CaScSb [I4/mmm, #139] / r2SCAN+rVV10 / cell volume per atom 27.4 Å³/atom
K$_{6}$SnBr$_{8}$ [R$\bar{3}$, #148] / r2SCAN+rVV10 / cell volume per atom 34.3 Å³/atom
Sr$_{6}$SnSi$_{2}$ [Immm, #71] / r2SCAN meta-GGA / cell volume per atom 35.9 Å³/atom
ScNiCuAl [F$\bar{4}$3m, #216] / r2SCAN meta-GGA / cell volume per atom 14.1 Å³/atom
UCo2 [Fd-3m] / r2SCAN meta-GGA / cell volume per atom 13.6 Å³/atom; vs observed: volume = 14.16 Å³/atom (diffraction)
CaPt$_{4}$Ag [F$\bar{4}$3m, #216] / r2SCAN meta-GGA / cell volume per atom 17.8 Å³/atom
Np$_{2}$BrF$_{6}$ [C2/m, #12] / r2SCAN meta-GGA / cell volume per atom 16.1 Å³/atom
Ti$_{5}$InGa$_{2}$ [I4/mcm, #140] / r2SCAN meta-GGA / cell volume per atom 17.5 Å³/atom
La$_{4}$Bi$_{2}$PSe [P2/m, #10] / r2SCAN+rVV10 / cell volume per atom 31.9 Å³/atom
K$_{3}$Cu$_{2}$MgF$_{9}$ [P4/mmm, #123] / r2SCAN meta-GGA / cell volume per atom 12.8 Å³/atom
PbNi(SeO$_{3}$)$_{2}$ [Cmc2$_{1}$, #36] / r2SCAN+U / cell volume per atom 14.5 Å³/atom; vs observed: volume = 14.40 Å³/atom (293 K, diffraction)
Ba3PtIn3Sn2 [P-62m] / r2SCAN meta-GGA / cell volume per atom 31.0 Å³/atom
Co$_{9}$Si$_{4}$B$_{2}$ [I$\bar{4}$2m, #121] / r2SCAN meta-GGA / cell volume per atom 9.9 Å³/atom
CrRhPt$_{2}$ [I4/mmm, #139] / r2SCAN meta-GGA / cell volume per atom 14.4 Å³/atom
Li$_{2}$PbNpS$_{4}$ [P2/m, #10] / r2SCAN meta-GGA / cell volume per atom 22.0 Å³/atom
InPO$_{3}$ [P$\bar{4}$2$_{1}$c, #114] / r2SCAN+rVV10 / cell volume per atom 15.6 Å³/atom
Sr$_{2}$Pd$_{2}$Si [C2/c, #15] / r2SCAN meta-GGA / cell volume per atom 23.5 Å³/atom
CoZrSbO$_{6}$ [P4$_{2}$nm, #102] / r2SCAN+U / cell volume per atom 11.6 Å³/atom
Sc$_{2}$CoSn$_{2}$ [I4$_{1}$/amd, #141] / r2SCAN meta-GGA / cell volume per atom 20.2 Å³/atom
YRuRh$_{2}$Ga$_{4}$ [R$\bar{3}$m, #166] / r2SCAN meta-GGA / cell volume per atom 16.2 Å³/atom
La$_{2}$FeSi$_{3}$ [Fmmm, #69] / r2SCAN meta-GGA / cell volume per atom 21.8 Å³/atom
HfZrRh [Cmcm, #63] / r2SCAN meta-GGA / cell volume per atom 18.9 Å³/atom
MnCuAuGa [F$\bar{4}$3m, #216] / r2SCAN meta-GGA / cell volume per atom 14.8 Å³/atom
MnFe$_{6}$Ga [P$\bar{6}$m2, #187] / r2SCAN meta-GGA / cell volume per atom 12.1 Å³/atom